According to Stillinger-Weber (force field), HgZnTe2 [P-4m2] (+1.5% biaxial strain in the (001) plane) has a cell volume per atom of 31.3 Å³ per atom.
At the MACE-MPA-0 (machine-learned potential) level, tetragonal AuAg₂In [I4/mmm, #139] shows a cell volume per atom of 19.0 Å³ per atom.
At the DFT-PBEsol level, orthorhombic CdB₂O₄ [Cccm, #66] shows a cell volume per atom of 9.4 Å³ per atom.
According to HISS+SOC, cubic Hf₃TaO [Pm-3m, #221] (+4.5% strain applied along the [110] axis) has a cell volume per atom of 17.9 Å³ per atom.
At the DFT (r2SCAN) level, C15 NbCr₂ (+2.4% strain applied along the [110] axis) shows a cell volume per atom of 13.9 Å³ per atom. As measured, unstrained NbCr2 (Fd-3m) has a volume of 14.13 Å³/atom (diffraction).
According to hybrid DFT (HSE06), Sn5Ge4Si [Imm2] (at 4 GPa) has a cell volume per atom of 26.6 Å³ per atom.
At the hybrid DFT (HSE06) level, MnCo2Ga3 [P4/mmm] (-2.4% biaxial strain in the (110) plane) shows a cell volume per atom of 12.8 Å³ per atom.
According to rVV10, orthorhombic TiTaNi₂Si₂ [Amm2, #38] has a cell volume per atom of 14.0 Å³ per atom.
At the PET-MAD-S 1.6+D3(BJ) (machine-learned potential) level, tetragonal Rb₂GeF₄Br₂ [I4/mmm, #139] ((100) biaxial strain, ε = +1.5%) shows a cell volume per atom of 24.8 Å³ per atom.
According to DFT (LDA), cubic Ca₂AlAsO₆ [Fm-3m, #225] has a cell volume per atom of 9.9 Å³ per atom.
At the hybrid DFT (HSE06) level, rhombohedral FrRb₂Ag₃P₂ [R-3m, #166] shows a cell volume per atom of 30.6 Å³ per atom.
According to HSE12s, hexagonal BaLaGa₄ [P6/mmm, #191] has a cell volume per atom of 26.6 Å³ per atom.